With r2SCAN+rVV10, we obtain for ordered KTa$_{0.5}$Nb$_{0.5}$O$_3$ (space group Cm, #8) a computed band gap of 2.5 eV. Measurements on KTa0.5Nb0.5O3 (alloy) find a band gap of 3.6 eV.
Calculations on chalcopyrite ZnSiSb$_2$ with hybrid DFT (HSE06) yield a computed band gap of 1.2 eV.
Calculations on CsZnPS$_4$ (space group P4/n, #85) with hybrid DFT (HSE06) yield a computed band gap of 3.9 eV.
With r2SCAN+rVV10, we obtain for bismuth trisulfide (space group Pnma, #62) a computed band gap of 1.5 eV. In experiments on Bi2S3 (orthorhombic, Pnma), the band gap is 1.3 eV.
With hybrid DFT (HSE06), we obtain for GaAsO4 (space group C2221) a computed band gap of 5.4 eV.
Calculations on LiWO$_3$(OH)·H$_2$O (space group P2$_1$, #4) with hybrid DFT (HSE06) yield a computed band gap of 3.8 eV.
Calculations on Sb8O11 (space group Imm2) with hybrid DFT (HSE06) yield a computed band gap of 2.6 eV.
With DFT (r2SCAN), we obtain for tetragonal sodium tetrathiophosphate a computed band gap of 2.7 eV. In the lab, it shows a band gap of 4.05 eV (powder, UV-vis diffuse reflectance).